chalcopyrite AgGaS2 (single point on the r2SCAN geometry) was studied in an optimally tuned hybrid with spin-orbit coupling, where its calculated smallest direct band-gap energy Eg,dir equals 2.62 eV. In experiments on AgGaS2 (I-42d), the band gap is 2.64 eV (optical absorption edge).